We ran GGA-PBEsol on trigonal OsV2 in P-3m1 and found that its cell volume per atom is 13.2 Å^3/atom.

When orthorhombic Y3SiN in Cmcm is calculated with SG4 (remark: doubtful: it includes the strain energy of another functional's geometry), the enthalpy of formation is -1.06 eV per atom.

When Cl in I-43m is calculated with HSE06+D3, the calculated band gap is 3.64 eV.

When hexagonal Au3Nb4 in P6/mmm is calculated with SCAN+rVV10, the cell volume per atom is 17.3 Å^3/atom.

When orthorhombic Au2Cs4AsP in Amm2 is calculated with GLLB-SC, the direction-averaged hole mass mh (harmonic mean) is 1.167 m_0.

We ran RPA@PBEsol on cubic CoIr in Pm-3m (remark: not the ground state; doubtful: it includes the strain energy of another functional's geometry) and found that its enthalpy of formation is 0.22 eV per atom.

We ran r²SCAN on tetragonal HfCdN2 in I41/amd and found that its direction-averaged hole mass mh (harmonic mean) is 0.592 m_0.

We ran HSE on CaCd in Pnma and found that its bulk modulus B is 29 GPa.

We ran PET-OMat-S (machine-learned potential) on CaPb3 in Pm-3m (-3% biaxial strain in the (001) plane) and found that its cell volume per atom is 30.1 Å^3/atom. In experiments on unstrained CaPb3 (Pm-3m), the volume is 29.25 Å³/atom (diffraction).

We ran HSE on cubic Rh4Zr4SbAs3 in P-43m (-2.25% uniaxial strain along [001]) and found that its calculated min. direct gap is 1.644 eV, its direction-averaged hole mass mh (harmonic mean) is 0.331 m_0, its E_strained − E_unstrained is 4.968 meV per atom and its uniaxial tensile stress (negative in compression) is -3.695 GPa.

When Nb2CoCu in I4/mmm is calculated with GGA-PBEsol, the enthalpy of formation is 0.01 eV per atom.

When rhombohedral ZnRh3La2 in R-3m is calculated with LDA, the electronic density of states near the Fermi level (within about 0.2 eV) is 0.481 states/eV per atom.

When tetragonal AlNb3 in P4/mmm (+4.5% shear strain between [110] and [001]) is calculated with PET-OMat-S (machine-learned potential), the E_strained − E_unstrained is 5.850 meV per atom and the stress in shear is 2.459 GPa.

We ran r²SCAN on cubic LaN2 in Fm-3m (remark: doubtful: the cell is unstable against strain in DFT) and found that its second-order elastic constant C11 is -2.98 GPa, its second-order elastic constant C12 is 155.8 GPa and its second-order elastic constant C44 is 36.06 GPa.

When triclinic C5H6N2O5 in P-1 (-1.2% biaxial strain in the (001) plane) is calculated with r2SCAN+D3(BJ), the direction-averaged hole mass mh (harmonic mean) is 2.243 m_0, the E_strained − E_unstrained is 0.283 meV per atom and the direction-averaged in-plane stress σip (positive for tension) is -0.399 GPa.

When orthorhombic RhV in Pmma is calculated with AM05, the calculated band gap is 0.00 eV.

We ran r²SCAN on monoclinic Cd6Pb2Se7S in Cm (on the lattice of Pb2Sn6Se7S) (remark: doubtful) and found that its direction-averaged hole mass mh (harmonic mean) is 0.561 m_0.

We ran PBEsol+SOC on tetragonal Al3ZnPt4Ce2 in P-4m2 and found that its net magnetization is 0.13 μB per atom.

When trigonal BeCdPb2Te4 in P3m1 is calculated with GGA-PBEsol, the direction-averaged hole mass mh (harmonic mean) is 0.478 m_0.

When Au4MnSe4 in I-42m is calculated with HSE, the calculated band gap is 0.00 eV.

When orthorhombic Hg2CdMgTe4 in Pmm2 is calculated with SCAN+rVV10, the direction-averaged hole mass mh (harmonic mean) is 0.097 m_0.

We ran LDA on triclinic RuN4 in P-1 and found that its electronic density of states near the Fermi level (within about 0.2 eV) is 0.341 states/eV per atom.

We ran B1WC on Ba2SnTe3 in C2/c (-0.75% biaxial strain in the (001) plane) and found that its calculated band gap is 2.45 eV.

We ran GGA-PBEsol on tetragonal Cu2AlYO2Se2 in P4mm and found that its cell volume per atom is 14.8 Å^3/atom.